Computed values

In experiments on InN (P63mc), the thermal conductivity is 120 W/(m K) (295 K). Calculations on hexagonal InN (temperature: 300, grain: 20) with Boltzmann equation in r2SCAN+rVV10 (remark: without scattering by electrons) yield an average lattice thermal conductivity at 300 K from the Boltzmann transport equation with r2SCAN of 117.85 W/(m·K), a r2SCAN BTE phonon thermal conductivity κ_ph in the direction of poorest heat conduction at 300 K of 113.45 W/(m·K), a κ_L,max/κ_L,min at 300 K (r2SCAN, BTE) of 1.12 and a direction-averaged lattice thermal conductivity κ_L for 20 nm grains at 300 K from dispersion-corrected r2SCAN of 13.29 W/(m·K).

In the lab, CdGeAs2 (I-42d) shows a thermal conductivity of 8.32 W/(m K) (300 K). Calculations on chalcopyrite CdGeAs2 (temperature: 300, grain: 50) with Boltzmann equation in r2SCAN yield an average lattice thermal conductivity at 300 K from the Boltzmann transport equation with r2SCAN of 7.33 W/(m·K), a r2SCAN BTE phonon thermal conductivity κ_ph in the direction of poorest heat conduction at 300 K of 7.27 W/(m·K), a κ_L,max/κ_L,min at 300 K (r2SCAN, BTE) of 1.03, an average relative linewidth ⟨Γ/ω⟩ at 300 K from the r2SCAN phonon Boltzmann equation of 1.30 %, a fractional contribution of intermode tunnelling to κ_ph at T = 300 K from the phonon Boltzmann equation in r2SCAN of 1.63 % and a r²SCAN κ_l,avg at T = 300 K and grain size d = 50 nm of 2.3 W/(m·K).

With Boltzmann equation in r2SCAN, we obtain for Cu2SiTe3 (No. 58) (temperature: 300) an average lattice thermal conductivity at 300 K from the Boltzmann transport equation with r2SCAN of 1.64 W/(m·K), a r2SCAN BTE phonon thermal conductivity κ_ph in the direction of poorest heat conduction at 300 K of 1.37 W/(m·K), a κ_L,max/κ_L,min at 300 K (r2SCAN, BTE) of 1.51, an average relative linewidth ⟨Γ/ω⟩ at 300 K from the r2SCAN phonon Boltzmann equation of 3.59 % and a fractional contribution of intermode tunnelling to κ_ph at T = 300 K from the phonon Boltzmann equation in r2SCAN of 9.03 %.

With Boltzmann equation in r2SCAN, we obtain for Ba3LaInP4 (P-43n) (temperature: 300) an average lattice thermal conductivity at 300 K from the Boltzmann transport equation with r2SCAN of 0.59 W/(m·K), a r2SCAN BTE phonon thermal conductivity κ_ph in the direction of poorest heat conduction at 300 K of 0.59 W/(m·K), a κ_L,max/κ_L,min at 300 K (r2SCAN, BTE) of 1.00, a mean phonon Γ/ω (r2SCAN, 300 K) of 4.2 % and an off-diagonal share of κ_lat at 300 K with the r2SCAN meta-GGA of 47 %.